C$_{13}$H$_6$Cl$_2$N$_3$O$_2$ (P2$_1$/c, no. 14), -1.5% biaxial strain in the (001) plane
functional: r2SCAN+rVV10
volume: 11 Å³ per atom
lab value: unstrained C13H6Cl2N3O2 (P21/c): volume 12.42 Å³/atom (293 K, diffraction)